triclinic H2SeCl [P1], at 4 GPa / HSE06+D3(BJ) (remark: without LO-TO splitting) / highest-frequency Γ mode without LO–TO splitting: 2384 1/cm
orthorhombic Au5Ag [Cmmm], +0.5% uniaxial strain along [010] / PET-OMAD-S (machine-learned potential) (remark: without LO-TO splitting) / highest-frequency Γ mode without LO–TO splitting: 150 1/cm
cubic MgTaZn2 [Fm-3m] / DFT (PBEsol) (remark: without LO-TO splitting) / highest-frequency Γ mode without LO–TO splitting: 268 1/cm
orthorhombic TiAu5 [Cmmm], at 20 GPa / EAM (force field) (remark: without LO-TO splitting) / highest-frequency Γ mode without LO–TO splitting: 242 1/cm
CdZn3Se4 [R3m], -2.4% biaxial strain in the (11-20) plane / Stillinger-Weber (force field) (remark: without LO-TO splitting) / highest-frequency Γ mode without LO–TO splitting: 339 1/cm
Ca3NiAl3Si2 [P-62m] / DFT (PBEsol) (remark: without LO-TO splitting) / highest-frequency Γ mode without LO–TO splitting: 323 1/cm
rhombohedral InGaY2N4 [R3m], +1.2% uniaxial strain along [11-20] / DFT (PBEsol) (remark: without LO-TO splitting) / highest-frequency Γ mode without LO–TO splitting: 643 1/cm
tetragonal scheelite bismuth vanadate, +2% uniaxial strain along [001] / DFT (PBEsol) (remark: without LO-TO splitting) / highest-frequency Γ mode without LO–TO splitting: 809 1/cm [lab value: unstrained BiVO4 (monoclinic fergusonite-type (scheelite-derived), C2/c): highest zone-centre phonon = 830 cm⁻¹ (single crystal, 300 K, Raman spectroscopy)]
orthorhombic In2Ga3As5 [Imm2] / PET-OMat-S (machine-learned potential) (remark: without LO-TO splitting) / highest-frequency Γ mode without LO–TO splitting: 243 1/cm [lab value: In0.4Ga0.6As (alloy, F-43m): highest zone-centre phonon = 260 cm⁻¹ (far-infrared reflectivity)]
tetragonal SrPtPdGa2 [I-4m2] / DFT (PBEsol) (remark: without LO-TO splitting) / highest-frequency Γ mode without LO–TO splitting: 213 1/cm
rhombohedral NaAg2GaCl6 [R3], on the lattice of NaAg2InCl6 / DFT (PBEsol) (remark: without LO-TO splitting) / highest-frequency Γ mode without LO–TO splitting: 263 1/cm
Zr3Ti3Zn2Si [P-62m] / PET-OMAD-S (machine-learned potential) (remark: without LO-TO splitting) / highest-frequency Γ mode without LO–TO splitting: 393 1/cm
tetragonal Zr4Hf3TiGe4 [I-42m] / DFT (r2SCAN) (remark: without LO-TO splitting) / highest-frequency Γ mode without LO–TO splitting: 281 1/cm
In2AsPSe6Te2 [P1] / PET-OMat-S (machine-learned potential) (remark: without LO-TO splitting) / highest-frequency Γ mode without LO–TO splitting: 389 1/cm
hexagonal Ca2AuCuP2 [P-6m2] / DFT (r2SCAN) (remark: without LO-TO splitting) / highest-frequency Γ mode without LO–TO splitting: 289 1/cm
tetragonal ZrTi2Pd [P4/mmm] / DFT (PBEsol) (remark: without LO-TO splitting) / highest-frequency Γ mode without LO–TO splitting: 257 1/cm
rhombohedral BiCuSeTe [R-3m] / DFT (r2SCAN) (remark: without LO-TO splitting) / highest-frequency Γ mode without LO–TO splitting: 167 1/cm
monoclinic Cd3ZnS3Te [Pm], +0.5% biaxial strain in the (010) plane / Stillinger-Weber (force field) (remark: without LO-TO splitting) / highest-frequency Γ mode without LO–TO splitting: 424 1/cm
tetragonal Cs2CaCl2I2 [I4/mmm] / MACE-MPA-0 (machine-learned potential) (remark: without LO-TO splitting) / highest-frequency Γ mode without LO–TO splitting: 211 1/cm
tetragonal MgInBr2Cl [P4/mmm] / DFT (r2SCAN) (remark: without LO-TO splitting) / highest-frequency Γ mode without LO–TO splitting: 320 1/cm
orthorhombic GaAl2N3 [C222] / PET-OMAD-S (machine-learned potential) (remark: without LO-TO splitting) / highest-frequency Γ mode without LO–TO splitting: 756 1/cm
cubic MgHfF6 [Fm-3m] / DFT (PBEsol) (remark: without LO-TO splitting) / highest-frequency Γ mode without LO–TO splitting: 656 1/cm
rhombohedral molybdenum diboride, at 2.5 GPa / DFT (r2SCAN) (remark: without LO-TO splitting) / highest-frequency Γ mode without LO–TO splitting: 926 1/cm
VCu3 [Pm-3m] / hybrid DFT (HSE06) (remark: without LO-TO splitting) / highest-frequency Γ mode without LO–TO splitting: 247 1/cm
tetragonal Ag2WS4 (silver tungsten sulfide) [I-42m], +3% uniaxial strain along [100] / rVV10 (remark: without LO-TO splitting) / highest-frequency Γ mode without LO–TO splitting: 427 1/cm
tetragonal TaRu5Al4 [P4/mmm] / DFT (PBEsol) (remark: without LO-TO splitting) / highest-frequency Γ mode without LO–TO splitting: 360 1/cm
tetragonal TaZr4Zn3 [P4/mmm] / PET-OMat-S (machine-learned potential) (remark: without LO-TO splitting) / highest-frequency Γ mode without LO–TO splitting: 190 1/cm
tetragonal Ti2W [I4/mmm] / DFT (PBEsol) (remark: without LO-TO splitting) / highest-frequency Γ mode without LO–TO splitting: 276 1/cm
rhombohedral Mg5C [R-3m] / r²SCAN+D3(BJ) (remark: without LO-TO splitting) / highest-frequency Γ mode without LO–TO splitting: 555 1/cm
ZnAl2SnO6 [P-3m1] / MACE-MPA-0+D3(BJ) (machine-learned potential) (remark: without LO-TO splitting) / highest-frequency Γ mode without LO–TO splitting: 806 1/cm
omega-iron / EAM (force field) (remark: without LO-TO splitting) / highest-frequency Γ mode without LO–TO splitting: 275 1/cm
KRbCa2AsSb [P4mm] / DFT-LDA (remark: without LO-TO splitting) / highest-frequency Γ mode without LO–TO splitting: 221 1/cm